Q: What does GGA-PBEsol give for BiCo2Zr2Sb (space group No. 160)?
A: The me* is 1.68 mₑ.

Q: What does GLLB-SC give for ordered Sn0.5Ge2.5N4 (space group No. 216) (uniaxial strain ∥ [001]: +1.6%) (remark: doubtful)?
A: The hole effective mass (harmonic mean over directions) is 1.042 mₑ.

Task: estimate the MACE-MPA-0 (machine-learned potential) result for NiRu4Si10 (space group No. 87).
Answer: volume per atom 14 Å³/atom

Q: What does GGA-PBE give for Zr2SrBaS6 (space group No. 187) (at a pressure of 8 GPa)?
A: The volume per atom is 22 Å³/atom.

Q: What does DFT-LDA give for ordered W0.25Mo0.75N (space group No. 164) (uniaxial strain ∥ [1-100]: -1%)?
A: The mean density of states in a window of roughly ±0.2 eV centred on EF is 0.432 states/eV per atom, the strain energy per atom is 1.695 meV atom⁻¹ and the uniaxial stress (+ tensile, − compressive) is -5.295 GPa.

Task: estimate the r²SCAN result for InAlPSb (space group R3m).
Answer: elastic stiffness coefficient c33 121.0 GPa, elastic stiffness coefficient c44 28.24 GPa, Voigt-Reuss-Hill Poisson ratio ν_VRH 0.270, calculated Vickers hardness (empirical relation) 4.975 GPa, speed of sound (longitudinal, polycrystalline) 4.851 km s⁻¹ and polycrystalline shear wave velocity 2.721 km s⁻¹

Q: What does TPSS give for corundum-type Ta2Mg4O9 (space group No. 165)?
A: The me* is 1.13 mₑ.

Q: What does GGA-PBEsol give for AgCrS2 (space group R3m) (-1.5% biaxial strain in the (0001) plane)?
A: The me* is 0.60 mₑ.

Q: What does GGA-PBE give for wurtzite boron monophosphide (space group No. 186) (under biaxial strain of +2% in the (0001) plane, other dimensions fixed)?
A: The calculated bandgap energy is 1.1 eV.
In experiments on unstrained BP (F-43m), the band gap is 2.0 eV (298 K).

Task: estimate the GGA-PBEsol result for FeNi (space group No. 69).
Answer: E_f 0.0 eV atom⁻¹

Q: What does r²SCAN give for PbCd2 (space group No. 194) (at a pressure of 6 GPa)?
A: The volume per atom is 23 Å³/atom.

Q: What does r²SCAN give for FeRuSr3O7 (space group No. 107)?
A: The maximum local spin moment is 3.870 μ_B.

Q: What does vdW-DF2 give for Zr2ScKO6 (space group No. 25) (at a pressure of 12 GPa) (remark: doubtful)?
A: The hole effective mass (harmonic mean over directions) is 2.259 mₑ.

Q: What does GGA-PBE give for ordered Zr0.75Ti0.25S2 (space group No. 38) (at a pressure of 3 GPa)?
A: The unit-cell parameter a is 4.288 Å, the lattice parameter b is 8.726 Å, the unit cell dimension c is 12.51 Å, the mass density is 4.102 g/cc, the average nearest-neighbor distance ⟨dNN⟩ is 2.500 Å and the shortest Ti nearest-neighbour distance is 2.428 Å.

Task: estimate the GGA-PBE result for Ti3SrBa2O9 (space group No. 65) (uniaxial strain ∥ [100]: -1.2%).
Answer: volume per atom 13 Å³/atom

Q: What does SevenNet-l3i5+D3(BJ) (machine-learned potential) give for ferroelectric lithium metaniobate (space group No. 161)?
A: The E_f is -2.5 eV atom⁻¹.
Experimentally, LiNbO3 (R3c) has a formation enthalpy of -1342 kJ/mol (rhombohedral, powder, 298 K, oxide melt solution calorimetry with thermochemical cycle).

Task: estimate the PBE+D3(BJ) result for MgSn5O6 (space group No. 99).
Answer: me* 0.34 mₑ

Task: estimate the r2SCAN+rVV10 result for NbTaPdSe6 (space group No. 8) (biaxial ε∥ = +0.75%, (001) plane).
Answer: mean density of states in a window of roughly ±0.2 eV centred on EF 0.147 states/eV per atom, strain energy per atom 0.843 meV atom⁻¹ and average of the two in-plane principal stresses (tension taken as positive) 0.759 GPa

Q: What does GGA-PBE give for TiRu (space group P4/nmm)?
A: The mean density of states in a window of roughly ±0.2 eV centred on EF is 0.817 states/eV per atom and the average band velocity magnitude at EF is 3.258 10⁵ m/s.

Task: estimate the PW91 result for CoMoNb (space group No. 46).
Answer: mean density of states in a window of roughly ±0.2 eV centred on EF 1.101 states/eV per atom

Task: estimate the MACE-MPA-0 (machine-learned potential) result for ordered Zr0.25Ti0.75S2 (space group No. 21) (biaxial ε∥ = -1%, (001) plane).
Answer: strain energy per atom 0.858 meV atom⁻¹ and average of the two in-plane principal stresses (tension taken as positive) -0.661 GPa

Task: estimate the rev-vdW-DF2 result for In4C2Sn (space group R3m) (+4.5% biaxial strain in the (0001) plane).
Answer: lattice strain Δd/d0 of the (0001) planes -2.604 %

Task: estimate the HSEsol result for Al2ScInS6 (space group No. 8).
Answer: calculated bandgap energy 2.4 eV

Task: estimate the GGA-PBEsol result for Mg2GeSnO6 (space group No. 146).
Answer: volume per atom 11 Å³/atom

Q: What does GGA-PBE give for příbramite (copper antimony diselenide) (biaxial ε∥ = -3%, (010) plane)?
A: The unit-cell parameter a is 6.271 Å, the lattice parameter b is 4.141 Å, the unit cell dimension c is 14.58 Å, the mass density is 6.023 g/cc, the average nearest-neighbor distance ⟨dNN⟩ is 2.461 Å and the shortest Cu nearest-neighbour distance is 2.394 Å.

Task: estimate the DFT-LDA result for dirubidium trisulfide (space group No. 36) (under biaxial strain of +1% in the (100) plane, other dimensions fixed).
Answer: calculated minimum vertical band gap 1.231 eV

Q: What does PET-OMat-S+D3(BJ) (machine-learned potential) give for BiBr3 (space group P6322) (-1.5% biaxial strain in the (0001) plane)?
A: The strain energy per atom is 1.669 meV atom⁻¹ and the average of the two in-plane principal stresses (tension taken as positive) is -0.541 GPa.

Q: What does r²SCAN give for gray tin (elemental tin) (biaxial ε∥ = +1.5%, (001) plane)?
A: The volume per atom is 36 Å³/atom.
As measured, unstrained Sn (Fd-3m) has a volume of 34.19 Å³/atom (diffraction).

Q: What does revPBE give for cubic strontium titanium oxide (space group No. 221) (at a pressure of 6 GPa) (remark: doubtful)?
A: The hole effective mass (harmonic mean over directions) is 1.184 mₑ.

Task: estimate the GGA-PBEsol result for platinum monosilicide (space group No. 225).
Answer: incompressibility 185 GPa

Task: estimate the MS2 result for PbSi2C2Sn (space group No. 156).
Answer: mean density of states in a window of roughly ±0.2 eV centred on EF 0.284 states/eV per atom

Q: What does GGA-PBE give for 10H-zinc(II) sulfide (space group No. 186)?
A: The me* is 0.17 mₑ.
Measurements on ZnS (phase not stated) find an electron mass of 0.28 m_e (300 K).